DFT results

Q: What does PBEsol give for B1 CaO?
A: The elastic stiffness c33 is 228 GPa, the elastic stiffness c44 is 77.3 GPa and the elastic stiffness c66 is 77.3 GPa.
Measurements on it find a C44 of 81 GPa (single crystal, single-crystal ultrasonics).

Task: estimate the B3LYP result for Ca(OH)2 (P-3m1).
Answer: elastic stiffness c33 20.6 GPa, elastic stiffness c44 6.7 GPa and elastic stiffness c66 34.9 GPa
Measurements on it find a C33 of 33.6 GPa (portlandite, single crystal, Brillouin spectroscopy), a C44 of 12 GPa (portlandite, single crystal, Brillouin spectroscopy) and a C66 of 36.3 GPa (single crystal, Brillouin scattering).

Q: What does PBE+D3 give for A15 Cr3Si?
A: The elastic stiffness c33 is 521 GPa, the elastic stiffness c44 is 154 GPa and the elastic stiffness c66 is 154 GPa.
Measurements on Cr3Si (Pm-3n) find a C44 of 129 GPa.

Q: What does HSEsol give for orthorhombic CeNiC2 (Amm2)?
A: The elastic stiffness c33 is 290 GPa, the elastic stiffness c44 is 132 GPa and the elastic stiffness c66 is 82.0 GPa.

Task: estimate the HSE06+D3 result for barite (BaSO4).
Answer: elastic stiffness c33 116 GPa, elastic stiffness c44 7.0 GPa and elastic stiffness c66 25.8 GPa

Q: What does optB88-vdW give for gray As (R-3m)?
A: The elastic stiffness c33 is 27.8 GPa, the elastic stiffness c44 is 30.3 GPa and the elastic stiffness c66 is 39.0 GPa.
When it is measured, the C33 is 58.7 GPa (single crystal, ultrasonic pulse echo), the C44 is 22.5 GPa (single crystal, ultrasonic pulse echo) and the C66 is 50 GPa (single crystal, ultrasonic pulse echo).

Task: estimate the vdW-DF-cx result for zinc-blende InAs (F-43m).
Answer: elastic stiffness c33 76.1 GPa, elastic stiffness c44 34.2 GPa and elastic stiffness c66 34.2 GPa
When it is measured, the C44 is 39.6 GPa (single crystal, 300 K).

Q: What does r²SCAN+D4 give for cubic Bi4Ge3O12 (I-43d)?
A: The elastic stiffness c33 is 127 GPa, the elastic stiffness c44 is 44.9 GPa and the elastic stiffness c66 is 44.9 GPa.
As measured, Bi4Ge3O12 (I-43d) has a C44 of 43.6 GPa (single crystal, 298 K).

Task: estimate the r²SCAN result for CsCl-type TiCo.
Answer: elastic stiffness c33 281 GPa, elastic stiffness c44 91.9 GPa and elastic stiffness c66 91.9 GPa
As measured, TiCo (Pm-3m) has a C44 of 68 GPa (rectangular parallelepiped resonance).

Task: estimate the r²SCAN0 result for orthorhombic NaMnF3 (Pnma).
Answer: elastic stiffness c33 102 GPa, elastic stiffness c44 22.9 GPa and elastic stiffness c66 29.5 GPa

Q: What does rev-vdW-DF2 give for trigonal CoBr2 (P-3m1)?
A: The elastic stiffness c33 is 28.8 GPa, the elastic stiffness c44 is 7.3 GPa and the elastic stiffness c66 is 14.3 GPa.

Q: What does PBE give for rock-salt YS (Fm-3m)?
A: The elastic stiffness c33 is 229 GPa, the elastic stiffness c44 is 22.6 GPa and the elastic stiffness c66 is 22.6 GPa.
Experimentally, it has a C44 of 30 GPa.

Q: What does SCAN give for hexagonal close-packed Tc?
A: The elastic stiffness c33 is 587 GPa, the elastic stiffness c44 is 105 GPa and the elastic stiffness c66 is 134 GPa.

Q: What does vdW-DF-cx give for rock-salt RbF (Fm-3m)?
A: The elastic stiffness c33 is 58.1 GPa, the elastic stiffness c44 is 10.0 GPa and the elastic stiffness c66 is 10.0 GPa.
In experiments on RbF (Fm-3m), the C44 is 9.25 GPa (300 K).

Task: estimate the PBE result for chalcopyrite-type ZnGeP2.
Answer: elastic stiffness c33 119 GPa, elastic stiffness c44 62.8 GPa and elastic stiffness c66 61.8 GPa

Task: estimate the PBE+D3 result for cubic RbCaF3.
Answer: elastic stiffness c33 108 GPa, elastic stiffness c44 20.1 GPa and elastic stiffness c66 20.1 GPa

Q: What does revPBE+D3 give for BiCuOSe (P4/nmm)?
A: The elastic stiffness c33 is 103 GPa, the elastic stiffness c44 is 41.6 GPa and the elastic stiffness c66 is 49.6 GPa.

Q: What does optB88-vdW give for cubic NbC?
A: The elastic stiffness c33 is 659 GPa, the elastic stiffness c44 is 168 GPa and the elastic stiffness c66 is 168 GPa.
Measurements on it find a C44 of 150 GPa (rock salt, single crystal).

Q: What does revPBE+D3 give for chalcopyrite CuGaTe2?
A: The elastic stiffness c33 is 77.4 GPa, the elastic stiffness c44 is 34.7 GPa and the elastic stiffness c66 is 35.4 GPa.

Task: estimate the optB88-vdW result for wurtzite AlN (P63mc).
Answer: elastic stiffness c33 368 GPa, elastic stiffness c44 115 GPa and elastic stiffness c66 128 GPa
Measurements on it find a C33 of 395 GPa (hexagonal, single crystal, 298 K), a C44 of 120 GPa (wurtzite, 300 K) and a C66 of 135 GPa (wurtzite, 300 K).

Task: estimate the r²SCAN+D3 result for A15 V3Ge (Pm-3n).
Answer: elastic stiffness c33 318 GPa, elastic stiffness c44 63.1 GPa and elastic stiffness c66 63.1 GPa
As measured, it has a C44 of 70 GPa (A15).

Q: What does r²SCAN+D4 give for LiSrAlF6 (P-31c)?
A: The elastic stiffness c33 is 106 GPa, the elastic stiffness c44 is 46.9 GPa and the elastic stiffness c66 is 33.1 GPa.

Q: What does PBE0 give for AlB2-type CrB2?
A: The elastic stiffness c33 is 400 GPa, the elastic stiffness c44 is 172 GPa and the elastic stiffness c66 is 275 GPa.
Experimentally, it has a C33 of 343.3 GPa (single crystal, 300 K, rectangular parallelepiped resonance), a C44 of 143.1 GPa (single crystal, 300 K, rectangular parallelepiped resonance) and a C66 of 233.2 GPa (single crystal, 300 K, rectangular parallelepiped resonance).

Q: What does r²SCANh give for CoP3 skutterudite?
A: The elastic stiffness c33 is 354 GPa, the elastic stiffness c44 is 131 GPa and the elastic stiffness c66 is 131 GPa.

Q: What does PBE0 give for gamma′-Ni3Al?
A: The elastic stiffness c33 is 249 GPa, the elastic stiffness c44 is 141 GPa and the elastic stiffness c66 is 141 GPa.
In experiments on it, the C44 is 125.8 GPa (cubic L12, single crystal).

Task: estimate the B3LYP result for clinopyroxene LiCrGe2O6 (P21/c).
Answer: elastic stiffness c33 160 GPa, elastic stiffness c44 65.2 GPa and elastic stiffness c66 73.1 GPa

Q: What does B3LYP give for rock-salt CsF?
A: The elastic stiffness c33 is 38.1 GPa, the elastic stiffness c44 is 8.4 GPa and the elastic stiffness c66 is 8.4 GPa.
Measurements on it find a C44 of 7.58 GPa (rocksalt).

Q: What does BEEF-vdW give for β-AgI (P63mc)?
A: The elastic stiffness c33 is 31.6 GPa, the elastic stiffness c44 is 3.9 GPa and the elastic stiffness c66 is 4.5 GPa.
Measurements on it find a C33 of 35.4 GPa (wurtzite, 298 K), a C44 of 3.7 GPa (wurtzite, 298 K) and a C66 of 3.99 GPa (wurtzite, 298 K).

Task: estimate the HSE06 result for scheelite-type LiGdF4.
Answer: elastic stiffness c33 155 GPa, elastic stiffness c44 38.5 GPa and elastic stiffness c66 27.3 GPa

Task: estimate the AM05 result for Ca2CuO3 (Immm).
Answer: elastic stiffness c33 270 GPa, elastic stiffness c44 103 GPa and elastic stiffness c66 37.2 GPa

Task: estimate the r²SCANh result for monticellite (CaMgSiO4) (Pnma).
Answer: elastic stiffness c33 237 GPa, elastic stiffness c44 65.3 GPa and elastic stiffness c66 53.3 GPa

Q: What does vdW-DF-cx give for orthorhombic Sb2S3?
A: The elastic stiffness c33 is 60.2 GPa, the elastic stiffness c44 is 33.3 GPa and the elastic stiffness c66 is 10.5 GPa.